crystal  symmetry  case  functional  remark  result  measured
SrGeF  -  (11-20) film, about 8 Å thick (on the ordered crystal's own axes), with Pb for the outermost Ge  HSEsol  -  calculated minimum direct band gap 0.491 eV  -
Ta5Nb3C2N2  P3m1  neutral N vacancy (next to 6 Ta), 48-atom cell  HSE06  -  average DOS within approximately ±0.4 eV of the Fermi level 0.370 states/eV per atom  -
TiIn7As5Sb3  Cm, #8  middle pair  PBEsol  doubtful: the cells may differ in a second way, such as a distortion that only some of them made, so their differences needn't come from the stated change  E_int of the pair (< 0 for attraction) 0.215 eV  -
NaCl-type plutonium monobismuthide  -  -  HSE06  not the ground state  average DOS within approximately ±0.2 eV of the Fermi level 1.355 states/eV per atom; spin polarisation near the Fermi level 81.73 %; highest spin magnetic moment among all atomic sites 5.116 Bohr magnetons  ordered moment = 0.5 μB (for Pu)
Ta8Nb2C5  P-1, #2  neutral point defect Ta_{Nb}, 30-atom cell, from the pure elements  r2SCAN+SOC  doubtful: it includes the strain energy of another functional's geometry  formation energy -0.19 eV  -
strontium indate  Fd-3m, #227  -  r2SCAN  -  Voigt–Reuss–Hill shear modulus 30.86 GPa; aggregate Young's modulus Y (VRH) 85.76 GPa; C11 147.1 GPa; C12 120.4 GPa; C44 53.54 GPa; Poisson's ratio (Voigt–Reuss–Hill average) 0.390  -
TiAg2Al  P4/mmm, #123  -  LDA  -  average DOS within approximately ±0.2 eV of the Fermi level 0.755 states/eV per atom; average Fermi velocity 4.526 10⁵ m/s; spin polarisation near the Fermi level -3.71 %; highest spin magnetic moment among all atomic sites 0.656 Bohr magnetons  -
InAl3N4  Amm2, #38  neutral point defect Va_{N} (next to 3 Al and 1 In), 32-atom cell  RS-DDH  doubtful: the moment doesn't fit the electron count, so bands are partly filled on this k-mesh  calculated widest DOS gap near the Fermi level E_F 2.364 eV; calculated electronic gap between occupied and empty levels 0.000 eV; net μ_spin per cell 0.750 Bohr magnetons; highest spin magnetic moment among all atomic sites 0.066 Bohr magnetons  -